{"compound": "Eu₃(OH)F₅", "space_group": "Cm, #8", "method": "r2SCAN", "remark": "the magnetic order is undecided", "largest atomic moment [μB]": 6.76, "magnetisation [T]": 1.63, "size of the spin polarisation at Fermi level [%]": 100, "lead of parallel spins over the best other order [meV per magnetic atom]": 2}
{"compound": "TlHg3O2F3", "space_group": "Cmc21", "method": "r2SCAN+rVV10", "density [g/cm³]": 10.06, "cohesive energy [eV/atom]": 2.61}
{"compound": "AgPbCuMn₂Te₄", "space_group": "Cmc2₁, #36", "method": "r2SCAN", "energy of formation [eV per atom]": -0.32}
{"compound": "SmMoO₃", "space_group": "R3c, #161", "method": "r2SCAN+U", "largest altermagnetic splitting [eV]": 0.15, "lead of the best altermagnetic order over the best other [meV per magnetic atom]": 18.6}
{"compound": "Li₄ZnFe₃O₈", "space_group": "R3̄m, #166", "method": "constrained RPA (on PBEsol's bands without spin)", "repulsion U in the frontier d bands by constrained RPA [eV]": 3.5, "Hund's coupling J in the frontier d bands by constrained RPA [eV]": 0.45, "ratio U/W of the frontier d bands by constrained RPA": 1.11}
{"compound": "Rb₄Au₅", "space_group": "C2/m, #12", "method": "r2SCAN", "volume [Å³ per atom]": 33.2}
{"compound": "LiBeH₃", "space_group": "R3̄, #148", "method": "r2SCAN", "volume [Å³ per atom]": 8.6, "lab value": "LiBeH3 (Pnma): volume 6.30 Å³/atom (diffraction)"}
{"compound": "SrIrBe", "space_group": "P6₃/mmc, #194", "method": "r2SCAN", "density [g/cm³]": 8.00, "cohesive energy [eV/atom]": 4.53, "states at Fermi level [per eV per atom]": 0.39}